Computed values

FeTiTaO6 (space group No. 102)
functional: r2SCAN+U
formation energy from the elements: -2.8 eV atom⁻¹

Fe5Si2B (space group No. 140)
functional: r2SCAN
formation energy from the elements: -0.2 eV atom⁻¹

HoNiAl2 (space group No. 63)
functional: r2SCAN
formation energy from the elements: -0.7 eV atom⁻¹

GeMoO4 (space group No. 109)
functional: r2SCAN+U
formation energy from the elements: -2.0 eV atom⁻¹

antiperovskite Mn3ZnN (space group Pm-3m)
functional: r2SCAN
formation energy from the elements: -0.4 eV atom⁻¹

Mg4ZnSe5 (space group No. 160)
functional: HSE06+D3
formation energy from the elements: -1.3 eV atom⁻¹

Mn2FeTaO6 (space group No. 146)
functional: HSE06
formation energy from the elements: -2.3 eV atom⁻¹

elpasolite Rb2NaGaF6
functional: r2SCAN
formation energy from the elements: -3.1 eV atom⁻¹

MgZrO3 (space group No. 148)
functional: HSE06
formation energy from the elements: -3.2 eV atom⁻¹

Ca2FeH6 (space group No. 225)
functional: r2SCAN
formation energy from the elements: -0.6 eV atom⁻¹

AlV3O9 (space group No. 15)
functional: r2SCAN+U
formation energy from the elements: -2.5 eV atom⁻¹

Ti2Ni2In (space group P42/mnm)
functional: r2SCAN+rVV10
formation energy from the elements: -0.4 eV atom⁻¹

V3AsTe3 (space group P63/m), no spin
functional: r2SCAN+rVV10
formation energy from the elements: -0.4 eV atom⁻¹

MnPd4 (space group I4/m)
functional: r2SCAN
formation energy from the elements: -0.3 eV atom⁻¹

Li2Fe2Si3O10 (space group No. 1)
functional: r2SCAN+U
formation energy from the elements: -2.5 eV atom⁻¹

PbZrO4 (space group I41/a)
functional: r2SCAN
formation energy from the elements: -2.3 eV atom⁻¹

NaTlBi2 (space group P4/mmm)
functional: r2SCAN
formation energy from the elements: -0.2 eV atom⁻¹

Co4GaGe3 (space group R3)
functional: r2SCAN
formation energy from the elements: -0.1 eV atom⁻¹

BiNiO(AsO4) (space group No. 2)
functional: r2SCAN+U
formation energy from the elements: -1.5 eV atom⁻¹

CoC6H2O4N2·4H2O (space group No. 15)
functional: r2SCAN+rVV10
formation energy from the elements: -0.8 eV atom⁻¹

Hg3Ga2Se6 (space group No. 146)
functional: r2SCAN+rVV10
formation energy from the elements: -0.4 eV atom⁻¹

TbFeO3 (space group Pnma)
functional: r2SCAN+U
formation energy from the elements: -2.9 eV atom⁻¹
experiment: formation enthalpy = -1384 kJ/mol (compiled experimental thermochemistry)

ScGaTe3 (space group No. 36)
functional: r2SCAN+rVV10
formation energy from the elements: -0.9 eV atom⁻¹

Rb2SiP2 (space group Ibam)
functional: LAK
formation energy from the elements: -0.6 eV atom⁻¹

MgMnO3 (space group No. 148)
functional: HSE06
formation energy from the elements: -2.2 eV atom⁻¹

tetragonal Rb2KScF6
functional: r2SCAN
formation energy from the elements: -3.6 eV atom⁻¹

SrGd2O4 (space group No. 62)
functional: r2SCAN
formation energy from the elements: -3.5 eV atom⁻¹

CaMo2O4 (space group No. 119)
functional: HSE06
formation energy from the elements: -2.1 eV atom⁻¹

Sc3InS6 (space group R3)
functional: r2SCAN+rVV10
formation energy from the elements: -1.8 eV atom⁻¹

L12 PdCu3 (space group Pm-3m)
functional: r2SCAN
formation energy from the elements: -0.1 eV atom⁻¹

CaRh6Ge3Sb (space group No. 187)
functional: r2SCAN
formation energy from the elements: -0.7 eV atom⁻¹

cristobalite-type BAsO4
functional: r2SCAN
formation energy from the elements: -1.8 eV atom⁻¹